HgGaAlTe2SSe (space group P1) by PBEsol → cell volume per atom 28 Å^3/atom
HfPbO4 (space group I4_1md) by PBEsol → cell volume per atom 13 Å^3/atom
Cd3Hg2SeTe4 (space group R3m), -2.4% biaxial strain in the (10-10) plane by HSE06 → cell volume per atom 33 Å^3/atom
Hg2SnGeP4 (space group I-4) by PET-OMat-S (machine-learned potential) → cell volume per atom 25 Å^3/atom
Ga6P3As2Sb (space group Pmm2) by GFN1-xTB (tight binding) → cell volume per atom 24 Å^3/atom
RbSnInBr5Cl (space group P1) by PBEsol → cell volume per atom 37 Å^3/atom
Ba2Zn (space group Amm2) by MS-B86bl → cell volume per atom 48 Å^3/atom
NiAs-type BaO (space group P63/mmc) by PBEsol → cell volume per atom 20 Å^3/atom
SiSn (space group Fmmm), +0.8% biaxial strain in the (010) plane by TM → cell volume per atom 28 Å^3/atom
ScInN2 (space group R-3m), +1.5% biaxial strain in the (0001) plane by r2SCAN → cell volume per atom 12 Å^3/atom
WRh (space group Pmma) by r2SCAN → cell volume per atom 15 Å^3/atom
MgAg2Al2 (space group C2/m), +2.4% biaxial strain in the (001) plane by r2SCAN+SOC → cell volume per atom 18 Å^3/atom
Sn6S5Se (space group P-3m1) by PBEsol → cell volume per atom 24 Å^3/atom
Pd3Au (space group Cmmm) by CHGNet 0.3.0 (machine-learned potential) → cell volume per atom 16 Å^3/atom
sinoite (Si2N2O) by GAM → cell volume per atom 12 Å^3/atom; vs experiment: volume 11.81 Å³/atom (diffraction)
Be2PN3 (space group Cmc2_1) by LDA → cell volume per atom 8 Å^3/atom
MnGa2Se4 (space group I-4), -3.6% biaxial strain in the (001) plane by PET-OMat-S (machine-learned potential) → cell volume per atom 25 Å^3/atom; vs experiment: unstrained MnGa2Se4 (I-4): volume 24.76 Å³/atom (diffraction)
YNi2Zn (space group R-3m) by r2SCAN-L → cell volume per atom 17 Å^3/atom
Sr2ZrPbO6 (space group Pm) by HSE06 → cell volume per atom 19 Å^3/atom
Fr2Na3I5 (space group C2/m) by PET-MAD-S 1.6 (machine-learned potential) → cell volume per atom 45 Å^3/atom
ZnTiN2 (space group I-42d) by LDA → cell volume per atom 12 Å^3/atom
RbKHgTe (space group F-43m) by rMS-RPBEl → cell volume per atom 43 Å^3/atom
Ge6SSe3Te2 (space group Pmm2) by LDA → cell volume per atom 23 Å^3/atom
CoCuPd8 (space group Cmmm), at 3 GPa by SevenNet-0 (machine-learned potential) → cell volume per atom 14 Å^3/atom